Experimentally, unstrained ZnO (P63mc) has a volume of 11.90 Å³/atom (293 K, diffraction). According to LDA, B3 ZnO (-1.5% biaxial strain in the (110) plane) has an atomic volume of 11.2 A^3/atom.